Computed values

According to PBE, ZnCdTe2 [P-4m2, no. 115] has a volume per atom of 32.5 Å³/atom. According to GFN1-xTB (tight binding), Ti3HfCN3 [P4mm, no. 99] has a volume per atom of 9.7 Å³/atom. According to LDA, rock-salt PbSe has a volume per atom of 27.0 Å³/atom. When it is measured, the volume is 28.45 Å³/atom (120 K, diffraction). According to r2SCAN, WAlC2 [P3m1, no. 156] has a volume per atom of 12.6 Å³/atom. According to MACE-MPA-0 (machine-learned potential), cubic ReO3 (under an applied pressure of 5 GPa) has a volume per atom of 13.3 Å³/atom. Experimentally, ReO3 (Pm-3m) at ambient pressure has a volume of 13.02 Å³/atom (diffraction). At the PBE+D3(BJ) level, fcc Ca [Fm-3m, no. 225] (biaxially strained by -3% in the (001) plane) shows a volume per atom of 39.2 Å³/atom. Experiment gives unstrained Ca (Fm-3m) a volume of 43.34 Å³/atom (diffraction). At the PBEsol level, rock-salt LaS [Fm-3m, no. 225] shows a volume per atom of 24.5 Å³/atom. When it is measured, the volume is 24.24 Å³/atom (diffraction). At the r²SCAN+SOC level, IrPdSi2 [P4/mmm, no. 123] shows a volume per atom of 13.6 Å³/atom. According to PET-OMat-S (machine-learned potential), NiCuAl [P3m1, no. 156] has a volume per atom of 12.4 Å³/atom. At the PET-OMat-S (machine-learned potential) level, AlB2-type TiB2 (biaxially strained by +2% in the (0001) plane) shows a volume per atom of 8.8 Å³/atom. When unstrained TiB2 (P6/mmm) is measured, the volume is 8.55 Å³/atom (diffraction). According to GFN1-xTB (tight binding), GaAl3As4 [R3m, no. 160] has a volume per atom of 22.3 Å³/atom. At the PBEsol+D3(BJ) level, perovskite KMgF3 [Pm-3m, no. 221] (under an applied pressure of 6 GPa) shows a volume per atom of 11.6 Å³/atom. Experimentally, KMgF3 (Pm-3m) at ambient pressure has a volume of 12.67 Å³/atom (diffraction). According to MACE-MPA-0 (machine-learned potential), TiRu3Al2 [P-3m1, no. 164] has a volume per atom of 14.0 Å³/atom. According to PET-OMat-S (machine-learned potential), NiB [Cmcm] (at 12 GPa) has a volume per atom of 7.7 Å³/atom. Experiment gives NiB (Cmcm) at ambient pressure a volume of 8.02 Å³/atom (diffraction). At the PBE level, zinc-blende AlP (biaxially strained by -1.5% in the (001) plane) shows a volume per atom of 20.6 Å³/atom. At the PBEsol level, Ba2CaN2 [I4/mmm, no. 139] shows a volume per atom of 25.0 Å³/atom.